[r2SCAN meta-GGA] PbSn(BO3)2 [R-3]: elongation of the equilibrium shape = 1, flatness of the equilibrium shape = 1.75, share of the equilibrium shape on its main form of face = 38 %, mean surface energy of the equilibrium shape = 0.67 J/m², formation energy of a 5 nm particle = -2.075 eV per atom, sphericity of the equilibrium shape = 0.878
[r2SCAN meta-GGA] gadolinium nickelate (GdNiO3) [Pnma], (121) facet: surface energy = 1.4 J/m²
[an optimally tuned hybrid with spin-orbit coupling] gallium(III) nitride (GaN): computed band gap = 3.5 eV [measured: band gap 3.4 eV (hexagonal)]
[r2SCAN meta-GGA] barium orthothiosilicate (Ba2SiS4) [Pnma], (001) facet: ionization potential = 4.7 eV
[r2SCAN+rVV10, against HSE06's band edges] Cl9NW2 [P2_1/c], Na at an interstitial site: defect's donor level, below the conduction-band bottom = 0.72 eV, defect's deepest level, from the nearer band edge = 0.72 eV
[r2SCAN+rVV10] Ti4WC5 [R-3m]: density = 7.15 g/cm³, energy above competing phases = 48 meV/atom, cohesive energy = 7.49 eV/atom, states at Fermi level = 0.20 per eV per atom
[r2SCAN+rVV10] ordered Sn0.75Ge0.25 [P-4m2], face: (1 0 3): mean surface energy of the equilibrium shape = 0.82 J/m², share of the equilibrium shape on its main form of face = 22 %, flatness of the equilibrium shape = 1, elongation of the equilibrium shape = 1, sphericity of the equilibrium shape = 0.98, formation energy of a 5 nm particle = 0.237 eV per atom
[r2SCAN meta-GGA] PdTlAs [P4/nmm], (001) surface: surface energy = 0.1 J/m²
[HSE06 hybrid DFT] ordered Cd0.6Zn0.4Te0.2S0.8 [Imm2]: computed least direct gap = 1.31 eV, computed band gap with spin-orbit coupling = 1.29 eV
[r2SCAN meta-GGA] alpha-dysprosium, (0001) facet (remark: on (0001)): energy of CH4's fragments side by side in r2SCAN = -1.29 eV
[r2SCAN meta-GGA] Al4C4Si [P6_3mc]: volume = 11 Å³ per atom [measured: volume 11.20 Å³/atom (298 K, diffraction)]
[r2SCAN+rVV10] I4NaSb [P2/c]: volume = 39 Å³ per atom
[r2SCAN+rVV10] P2Te4Zr5 [R-3m]: net moment = 0.0 μB per atom
[r2SCAN meta-GGA] K4ZnAs2 [R-3m]: shear modulus = 8 GPa, Young's modulus = 21 GPa
[HSE06 hybrid DFT] Nd2Si2O7 [Fd-3m] (remark: 4f levels left out): computed band gap = 6.2 eV
[the study of a defect in DD-RSH-CAM (with r2SCAN+rVV10's lattice and size correction)] Ag2CdSnTe3S [Cm], Ag vacancy: defect's acceptor level by DD-RSH-CAM, above the valence-band top = 0.08 eV, defect's deepest level by DD-RSH-CAM, from the nearer band edge = 0.08 eV
[r2SCAN, harmonic] Co2Si2U [I4/mmm]: lowest optical phonon at Γ (negative if imaginary) by r2SCAN = 134 cm⁻¹, highest phonon at Γ without the LO shift by r2SCAN = 420 cm⁻¹, lowest phonon among the waves that double the cell (negative if imaginary) by r2SCAN = 86 cm⁻¹, most imaginary phonon (negative, or 0 if there is none) by r2SCAN = 0 cm⁻¹, top of the phonon spectrum by r2SCAN = 420 cm⁻¹, mean phonon frequency by r2SCAN = 239 cm⁻¹
[DFT (PBEsol)] orthorhombic magnesium germanium nitride [Pna2_1]: net moment = 0.0 μB per atom
[r2SCAN+rVV10] AsHNa4O5 [Pnma], (100) facet, atoms: as cut: semilocal ionisation energy = 7.62 eV, semilocal electron affinity = 3.31 eV
[r2SCAN+rVV10] CuCdAlTe3 [I-42d]: volume = 29 Å³ per atom
[HSE06 hybrid DFT] Mg30NaO32Y [P4/mmm]: computed band gap = 6.3 eV
[r2SCAN meta-GGA] NSc2 [P-3m1], neutral N-site vacancy: change of the net moment by a vacancy = 1.21 μB
[r2SCAN meta-GGA] Ti2TaTl [P4/mmm]: shear modulus = 55 GPa, Young's modulus = 144 GPa
[HSE06 hybrid DFT] AlAs3Ca3 [Pnma]: computed least direct gap = 1.32 eV, computed band gap with spin-orbit coupling = 1.23 eV
[r2SCAN+rVV10] NTaTi [P4/nmm], (001) facet: surface energy = 2.2 J/m²
[r2SCAN+rVV10] Ce2ZnSb4 [P-4m2]: volume = 28 Å³ per atom
[r2SCAN+rVV10] TlAuTe3 [P21/m]: volume = 32 Å³ per atom
[the study of a defect (r2SCAN, against HSE06's band edges)] BiTaO4 [P-1], interstitial Ag: defect's formation energy in mid-gap, under the growth that favours it = 2.35 eV, interstitial's formation energy in mid-gap, from its element = 2.35 eV
[r2SCAN meta-GGA] Co5Ga6 [Immm], (112) surface: surface energy = 1.6 J/m²
[r2SCAN meta-GGA] mullite-type Bi2Ga4O9: energy of a vacancy of O in a face = 3.33 eV
[r2SCAN+rVV10] AlAu2Ti [Fm-3m]: energy of formation = -0.5 eV per atom
[r2SCAN meta-GGA] cubic hafnium tungstate, (100) facet: surface energy = 0.6 J/m²